DFT results

orthorhombic osmium diboride | rVV10 | compression modulus 300 GPa [observed: bulk modulus = 365 GPa (X-ray diffraction under pressure)]